Simulation summary

CaZrN2 (I41/amd), temperature: 1600 | PET-MAD corrected by r2SCAN, by classical dynamics | mean linear thermal expansion from 300 K to 1600 K in dynamics under a potential corrected by DFT 9.1 10⁻⁶/K
LiMn2P5O16 (Pc) | r2SCAN+U | shear modulus 23 GPa | Young's modulus 60 GPa
Li4MgN2 (Immm) | r²SCAN | magnetic moment 0.00 μB per atom
Ti2CuGa (P4/mmm) | r²SCAN | formation energy -0.34 eV per atom
zinc cyanamide (ZnCN2) (I-42d) | r2SCAN, quasi-harmonic to first order | thermal expansion along c at 300 K by r2SCAN -5.6 10⁻⁶/K
Ti3Ir3Al2 (R3m) | r2SCAN+DMFT at 600 K with a fixed double counting | magnetic ions' share of the states at the poorer edge of the gap by DMFT, taken as 0 if there is no gap or a wide band sets it 0.00 %
bismuth orthoborate (BiBO3) (P21/c) | HSE | calculated band gap 4.40 eV
MoNiSi (Pnma), (012) surface, no spin | r²SCAN | work function 4.56 eV
GdCrB4 (Pbam) | r2SCAN+rVV10 | density 7.03 g/cm³ | energy above competing phases -94 meV/atom | cohesive energy 6.22 eV/atom | states at Fermi level 0.05 per eV per atom
zincblende cadmium selenide | r2SCAN+rVV10 | bulk modulus 54 GPa; vs lab value: CdSe (wurtzite, P63mc): bulk modulus 53 GPa
half-Heusler lithium zinc arsenide | r²SCAN | formation energy -0.63 eV per atom
CdIn4Sb4S (R3m) | r2SCAN+rVV10 | bulk modulus 47 GPa
spinel ZnIn2O4 (Fd-3m), (100) surface, another cut | r²SCAN (remark: may be polar) | surface energy 1.53 J/m²
LiFe6Ge4 (R-3m), (10-11) surface | r²SCAN | work function 4.18 eV
VCrC (P21212) | GGA-PBEsol | volume 10.0 Å³ per atom
Sc4Cu2O (I4/mmm) | r²SCAN | shear modulus 26 GPa | Young's modulus 72 GPa
chondrodite Mg5Si2O8F2 | diffusion Monte Carlo on cohesion (with LDA's fixed nodes) | cohesive energy by diffusion Monte Carlo 5.69 eV per atom
BaSn3 (I4/mmm) | the RPA on formation and cohesion (on r2SCAN's orbitals) | cohesive energy by the RPA 3.44 eV per atom
ZnBeGe2N4 (Pmn21), (010) facet | r²SCAN | surface energy 1.12 J/m²
mazorite (barium orthophosphate) | HSE | calculated band gap 7.00 eV
Fe2Ni5Al (P4/mmm) | r²SCAN | density 8.09 g/cm³ | energy above competing phases 23 meV/atom | cohesive energy 4.75 eV/atom | states at Fermi level 0.59 per eV per atom
LiYAsH (P4/nmm), (112) facet | r2SCAN+rVV10 | ionization energy 3.99 eV
ordered CuGa0.5Al0.5Te2 (I-4) | r²SCAN | shear modulus 28 GPa | Young's modulus 71 GPa
LiMo2O4 (Imma) | r2SCAN+U+rVV10 | largest atomic moment 1.66 μB | magnetisation 0.00 T | lead of parallel spins over the best other order -116 meV per magnetic atom